Formula  Symmetry  System  Functional  Atomic volume [Å3/atom]  measured
KCu2TaSe4  Ama2  -2% biaxial strain parallel to (010)  DFT-r2SCAN  25.7  unstrained KCu2TaSe4 (Ama2): volume = 25.52 Å³/atom (diffraction)
Sc2Y2AlN5  C2/m  -  DFT-PBEsol  11.9  -
PbAu2O4  I4_1/a  -  PW91  14.7  -
Sr2FePtO6  P4/mmm  -  DFT-PBE  12.4  -
PbSnTe2  R-3m  -  PBEsol+SOC  32.2  -
CsW3Cl9  P-3  +0.8% biaxial strain parallel to (0001)  DFT-PBEsol  26.4  -
ordered In0.5Ga0.5As0.5Sb0.5  Pmm2  +1.2% biaxial strain parallel to (100)  PET-MAD-S 1.6 (machine-learned potential)  29.1  -
Ga2AlSbAs2  P3m1  -  r2SCAN+D3(BJ)  24.6  -